First-principles data

VMo in Cmmm / r²SCAN / computed band gap: 0.00 eV
monoclinic LaO(OH) (lanthanum hydroxide oxide) in P2$_{1}$/m, No. 11 / HSE / computed band gap: 5.43 eV
orthorhombic ScReMn in Imma, No. 74 / r²SCAN / computed band gap: 0.00 eV
RbTlO2 in R-3m / HSE / computed band gap: 2.03 eV
MgAlO(PO4) in C2/m / r²SCAN / computed band gap: 5.89 eV
monoclinic AgCo$_{3}$CrSe$_{5}$ in Cm, No. 8 / r²SCAN / computed band gap: 0.50 eV
tetragonal VNiPt$_{2}$ in I4/mmm, No. 139 / r²SCAN / computed band gap: 0.00 eV
tetragonal Ti$_{2}$Tc in I4/mmm, No. 139 / r²SCAN / computed band gap: 0.00 eV
TlGa2ClF6 in Cm / HSE / computed band gap: 4.88 eV
alpha-bismuth(I) iodide / HSE / computed band gap: 1.22 eV; vs measured: band gap 0.17 eV (roughly, a direct gap, at 80 K, by angle-resolved photoemission, on a single crystal)
tetragonal CuIn$_{3}$Sb$_{2}$Se$_{2}$ in P$\bar{4}$m2, No. 115 / HSE / computed band gap: 0.24 eV
TlSbO3 in I4132 / r2SCAN+rVV10 / computed band gap: 2.77 eV